According to MACE-MPA-0 (machine-learned potential), ordered In0.5Al0.5BN2 (space group P-4m2) has a bulk modulus B_0 of 222 GPa. According to r2SCAN meta-GGA, Sc2YN3 (space group P-3m1) has a calculated VBM–CBM gap of 0.30 eV. As measured, Bi2Te3 (R-3m) has a volume of 33.95 Å³/atom (diffraction). According to GFN1-xTB (tight binding), bismuth(III) telluride (Bi2Te3) (space group R-3m) has an average volume per atom of 30.2 Å³/atom. According to rev-vdW-DF2, CrTaS4 (space group P-6m2) (+4.5% (0001) biaxial strain) has a length of lattice vector a of 3.335 Å, a c of 11.81 Å, a calculated density of 5.271 g/cc, an avg. NN distance r_NN of 2.427 Å, a shortest bond length from Cr to its first coordination sphere of 2.374 Å and a longest center-to-vertex distance in the Cr coordination polyhedron of 2.374 Å. According to PET-MAD-S 1.6 (machine-learned potential), HgZnGaAs2 (space group P2/m) has a lowest optical phonon frequency at Γ (imaginary shown as negative) of -35.07 1/cm. At the HSE06 hybrid DFT level, Y2HfGeO7 (space group Cm) shows a calculated E_g (direct) of 6.064 eV. According to PET-OMat-S+D3(BJ) (machine-learned potential), ordered AlAs0.5Sb0.5 (space group R3m) (-0.8% (0001) biaxial strain) has an energy relative to the unstrained structure of 1.364 meV per atom and a mean biaxial stress (tension positive) of -1.046 GPa. According to MACE-MPA-0+D3(BJ) (machine-learned potential), KLaSn2O6 (space group P4/mmm) has a bulk modulus B_0 of 158 GPa.